Calculations on RuCoSi₂ (P2₁) (-4.5% biaxial strain in the (001) plane) with PET-OMat-S (machine-learned potential) yield a cell volume per atom of 11.7 Å3/atom.
Calculations on InGaS3 (R-3) with BLYP yield a cell volume per atom of 22.7 Å3/atom.
With MACE-MPA-0+D3(BJ) (machine-learned potential), we obtain for Hf2SSe3 (P3m1) a cell volume per atom of 23.3 Å3/atom.
With GGA-PBE, we obtain for SiO₂ (I4₁/amd) (-2.4% uniaxial strain along [100]) a cell volume per atom of 8.7 Å3/atom. Measurements on unstrained SiO2 (P3221) find a volume of 12.58 Å³/atom (298 K, diffraction).
Calculations on Ta₃VO₁₀ (Pm) with r²SCAN yield a cell volume per atom of 13.4 Å3/atom.
With GGA-PBEsol, we obtain for TaMoCo₆ (P6̄m2) a cell volume per atom of 11.3 Å3/atom.
Calculations on PdPb₂ (I4/mcm) with PET-OMat-S (machine-learned potential) yield a cell volume per atom of 24.5 Å3/atom. In the lab, it shows a volume of 22.95 Å³/atom (diffraction).
With r²SCAN, we obtain for Hf₄Ti₃N₇ (C2/m) (+1% uniaxial strain along [010]) a cell volume per atom of 10.8 Å3/atom.